DFT results

Task: estimate the SCAN result for monoclinic Hf2S3O [P21, #4] ((100) plane strained biaxially by -2.4%).
Answer: calculated band gap 1.50 eV

Q: What does DFT (LDA) give for GeSiO4 [I41md]?
A: The calculated band gap is 3.30 eV.

Q: What does GLLB-SC give for Ga2PAs [Cm]?
A: The calculated band gap is 1.87 eV.
In the lab, GaP0.5As0.5 (alloy, F-43m) shows a band gap of 2.05 eV.

Task: estimate the DFT-PBE result for rhombohedral Zr5CN4 [R-3m, #166] ((10-10) plane strained biaxially by +1.6%).
Answer: calculated band gap 0.00 eV

Q: What does HSEsol give for rhombohedral Al4P3As [R3m, #160] (shear strain of +3% between the [0001] and [11-20] directions)?
A: The calculated band gap is 1.86 eV.

Q: What does GW (G0W0 from PBE) give for cubic Rb4Br3Cl [Im-3m, #229]?
A: The calculated band gap is 6.80 eV.

Task: estimate the optB86b-vdW result for tetragonal Sr2Sn2O5Te [I422, #97] (P = 2 GPa).
Answer: calculated band gap 0.00 eV

Task: estimate the r²SCAN+rVV10 result for PtSeTe [P3m1] (at 1 GPa).
Answer: calculated band gap 0.00 eV

Task: estimate the GW (G0W0 from LDA) result for trigonal Hf2SSe3 [P3m1, #156].
Answer: calculated band gap 0.71 eV
In the lab, Hf2SSe3 (alloy, P-3m1) shows a band gap of 1.35 eV (300 K, optical absorption edge).

Task: estimate the PW91 result for Ag4CuNiIn2 [Pmm2].
Answer: calculated band gap 0.00 eV

Task: estimate the optB88-vdW result for Mo2STe3 [Imm2] (+0.5% biaxial strain in the (010) plane).
Answer: calculated band gap 0.33 eV

Task: estimate the HSEsol result for trigonal TiSnS4 [P-3m1, #164] (P = 3 GPa) (remark: doubtful: the step to a band edge, which was taken from another method's bands, may not hold here).
Answer: calculated band gap 0.60 eV

Task: estimate the vdW-DF-C09 result for orthorhombic MgPd3 [Cmmm, #65] (-1.2% uniaxial deformation along [001]).
Answer: calculated band gap 0.00 eV

Task: estimate the DFT-PBEsol result for tetragonal Sr3Hf2TaO9 [P4/mmm, #123].
Answer: calculated band gap 0.00 eV

Q: What does DFT-PBE give for monoclinic Ta2Nb2CN3 [Cm, #8] (-1.5% uniaxial deformation along [100])?
A: The calculated band gap is 0.00 eV.

Q: What does GW (G0W0 from PBE) give for Mg2ZnO3 [P-3m1] (+1.2% biaxial strain in the (0001) plane)?
A: The calculated band gap is 5.39 eV.